## Cu3Sc2InO6 (C2/m)
PBEsol results
remark: doubtful: it relaxed to a cell whose proportions differ from the given one's by over 8%
average volume per atom: 13.0 Å^3/atom

## InHI (Immm)
r²SCAN results
remark: doubtful: it relaxed to a cell whose proportions differ from the given one's by over 8%
average volume per atom: 33.9 Å^3/atom

## Pt3Au2Cu (P-3m1), under uniaxial strain of -1% in the [1-100] direction
EAM (force field) results
average volume per atom: 15.0 Å^3/atom

## Zn2CuAl (Cmmm)
r2SCAN+SOC results
average volume per atom: 13.8 Å^3/atom

## Pt3Sn2Pb (R32)
PBEsol results
average volume per atom: 20.6 Å^3/atom

## dimolybdenum nitride (R-3m)
TPSS results
average volume per atom: 12.0 Å^3/atom
measured: Mo2N (I41/amd): volume = 11.76 Å³/atom (diffraction)

## Ta2Co (I4/mcm)
HSE03 results
average volume per atom: 15.3 Å^3/atom
measured: volume = 15.49 Å³/atom (diffraction)

## K2CoF2Br2 (C2/m), (001) biaxial strain, ε = -1%
r2SCAN+rVV10 results
average volume per atom: 21.6 Å^3/atom

## aluminum niobate (I-4m2), initial space group Imm2
SCAN+rVV10 results
average volume per atom: 11.3 Å^3/atom

## SrIn2 (I4_1/amd)
r2SCAN+SOC results
average volume per atom: 32.3 Å^3/atom

## Mo3Rh2Pt (P-6m2)
r²SCAN results
average volume per atom: 14.8 Å^3/atom

## Sr4ZnCdP2As2 (Pm)
SevenNet-l3i5 (machine-learned potential) results
average volume per atom: 29.4 Å^3/atom

## gadolinium hexaboride (Pm-3m)
HSE06 results
average volume per atom: 9.8 Å^3/atom
measured: volume = 9.93 Å³/atom (diffraction)

## ScMn2Si2 (I4/mmm)
HISS results
remark: doubtful
average volume per atom: 16.8 Å^3/atom

## HfCoZn (Cmcm)
PBEsol results
average volume per atom: 14.6 Å^3/atom

## L12 HfPt3 (Pm-3m)
MACE-MPA-0 (machine-learned potential) results
average volume per atom: 16.3 Å^3/atom
measured: HfPt3 (P63/mmc): volume = 15.83 Å³/atom (diffraction)

## SnPbW2S8 (P1)
r2SCAN+rVV10 results
average volume per atom: 21.7 Å^3/atom

## BaFe2C2 (I4/mmm), (001) biaxial strain, ε = -1.5%
r²SCAN results
average volume per atom: 13.5 Å^3/atom

## NaAlPH (P63mc), at 5 GPa
LDA results
average volume per atom: 14.9 Å^3/atom

## BaCuZnAs2 (I-4m2)
PBEsol results
average volume per atom: 20.9 Å^3/atom

## In2O3 (C2/m)
PBEsol results
average volume per atom: 12.2 Å^3/atom
measured: In2O3 (R-3c): volume = 12.61 Å³/atom (diffraction)

## CuAuCdSiTe4 (I-4)
PET-OMAD-S (machine-learned potential) results
average volume per atom: 28.8 Å^3/atom

## BaAu2SiTe3Se (P1), under uniaxial strain of +1.6% in the [100] direction
PBEsol results
average volume per atom: 30.0 Å^3/atom

## AuIn5S4Se4 (P-42m)
PBEsol results
average volume per atom: 26.2 Å^3/atom

## ZrVSi (P4/nmm)
HISS+SOC results
average volume per atom: 16.0 Å^3/atom
measured: volume = 16.41 Å³/atom (diffraction)

## TaVB4 (P6/mmm)
r²SCAN results
average volume per atom: 8.5 Å^3/atom

## TmBi2Se4Br (P4/mmm)
HSE06 results
average volume per atom: 29.9 Å^3/atom

## TaPTe (C2/m)
r²SCAN results
average volume per atom: 19.9 Å^3/atom

## Na2Li4PSb (Pmm2)
HSE06 results
average volume per atom: 20.5 Å^3/atom

## Hf4PbSiAs6 (I-42m)
PBEsol results
average volume per atom: 19.0 Å^3/atom

## NiAs-type PtSn (P6_3/mmc), (11-20) biaxial strain, ε = -0.8%
PET-OMAD-S (machine-learned potential) results
average volume per atom: 19.9 Å^3/atom
measured: unstrained PtSn (P63/mmc): volume = 19.91 Å³/atom (diffraction)

## CdBi2PbO6 (R3)
r²SCAN results
average volume per atom: 15.3 Å^3/atom